DFT results

compound & symmetry & system & experiment & theory & remark & result \\
\hline
ordered In$_{0.5}$Al$_{0.5}$N & P3m1, No. 156 & constrained to the GaAlN$_2$ lattice & - & PBE & - & mean distance to the nearest neighbour 1.866 Å; mean distance from the In site to its 4 nearest neighbours 2.028 Å \\
MgMn$_4$S$_6$ & R$\bar{3}$, No. 148 & -3.6% biaxial strain parallel to (0001) & - & PET-OMat-S (machine-learned potential) & - & energy relative to the unstrained cell 8.149 meV/atom; mean in-plane stress, positive in tension -1.598 GPa \\
NaCu$_3$O$_2$ & R$\bar{3}$m, No. 166 & at p = 2.5 GPa & - & PBEsol & without LO-TO splitting & highest zone-center phonon frequency 686 cm-1 \\
γ-TiCu & P4/nmm & - & volume 14.22 Å³/atom (diffraction) & PBEsol & - & volume 13.8 Å³/atom \\
GaAs & R-3m & - & GaAs (F-43m): shear modulus 46.6 GPa; GaAs (zincblende, F-43m): Young's modulus 120 GPa & CHGNet 0.3.0 (machine-learned potential) & - & shear modulus (Hill average) 7.33 GPa; Young's modulus (Hill average) 20.92 GPa; elastic constant C11 77.44 GPa; elastic constant C12 45.43 GPa; elastic constant C13 34.38 GPa; elastic constant C33 55.51 GPa \\
NiCu$_4$ & R$\bar{3}$m, No. 166 & - & - & PBEsol & - & formation energy 0.00 eV/atom \\
Pt3IrAl4 & R3 & - & - & LDA & - & density of states within about 0.2 eV of the Fermi level 0.450 states/eV per atom \\
GeO2 & I-4m2 & +2% biaxial strain in the (100) plane, other dimensions held & unstrained GeO2 (rutile, P42/mnm): band gap 4.68 eV & PBE & - & calculated smallest direct gap 3.358 eV \\
RuFe & Pm$\bar{3}$m, No. 221 & - & - & PET-OMat-S (machine-learned potential) & - & volume 13.0 Å³/atom \\
MnFePtNi$_5$ & Amm2, No. 38 & - & - & PBEsol & - & calculated band gap 0.00 eV \\
BiTeCl & P6$_3$mc, No. 186 & +0.75% axial strain in the [0001] direction & unstrained BiTeCl (polar hexagonal layered, P63mc): band gap 0.7 eV (optical spectroscopy) & rVV10 & - & calculated smallest direct gap 1.040 eV \\
PbLa$_2$ZrO$_6$ & P2$_1$/c, No. 14 & - & - & SevenNet-0+D3(BJ) (machine-learned potential) & - & shear modulus (Hill average) 34.18 GPa; Young's modulus (Hill average) 90.19 GPa \\